Computed values

| formula | symmetry | system | theory | remark | result | experiment |
|---|---|---|---|---|---|---|
| WSnS4 | P-6m2 | - | HSE | - | calculated min. direct gap 1.599 eV | - |
| AlBN2 | P-6m2 | - | DFT-LDA | - | atomic volume 10.7 Å³/atom | - |
| MnVPAs | #156 | - | GGA-PBEsol | - | cell length a 3.190 angstrom; lattice constant c 6.091 angstrom; crystal density 6.550 g/cc; average nearest-neighbour interatomic distance 2.344 angstrom | - |
| MgIr2O4 | Fd-3m | - | GGA-PBE | - | calculated min. direct gap 1.141 eV | - |
| In2Ga3Sb5 | #44 | - | r²SCAN | - | d_max from Ga to its first coordination shell 2.694 angstrom | - |
| alpha-NaAlO2 | - | ε_[1-100] = -1%, uniaxial | revPBE | doubtful | harmonic mean of the directional hole effective masses 1.123 m_0 | - |
| CsLiTa2O6 | #25 | - | GGA-PBEsol | - | formation energy from the elements -2.62 eV per atom | - |
| YIn4N5 | I4/m | +0.75% biaxial strain in the (001) plane | r²SCAN | - | calculated min. direct gap 1.118 eV | - |
| HfSnS2Se2 | #156 | [11-20] axis strained by -2.25%, remaining dimensions unchanged | HSE | - | calculated E_gap 1.19 eV | - |
| ScInN2 | #123 | - | r²SCAN | - | bulk elastic modulus 198 GPa | - |
| Zn2Cl3Br | #156 | - | PET-MAD-S 1.6+D3(BJ) (machine-learned potential) | - | bulk elastic modulus 27 GPa | - |
| Ba2LiGaO4 | #123 | - | HSE06@PBE | - | calculated min. direct gap 3.290 eV | - |
| Ta2MoCd | #225 | - | GGA-PBE | - | atomic volume 18.0 Å³/atom | - |
| K2S3 | #36 | -3% (001) biaxial strain | GGA-PBEsol | - | cell length a 6.949 angstrom; lattice constant b 9.702 angstrom; lattice constant c 7.510 angstrom; crystal density 2.288 g/cc; average nearest-neighbour interatomic distance 2.495 angstrom; shortest K–neighbor distance in the first coordination shell 3.010 angstrom | K2S3 (Cmc21): a = 7.309, b = 9.914, c = 7.473 Å (diffraction, on the paper's own axes); unstrained K2S3 (Cmc21): density = 2.102 g/cm³ |
| Al2ScTaO7 | Cmmm | - | GGA-PBE | without LO-TO splitting | top zone-centre optical mode 911 1/cm | - |
| SnSi3C2Ge2 | Cm | +1% biaxial strain in the (001) plane | r²SCAN | - | atomic volume 16.7 Å³/atom | - |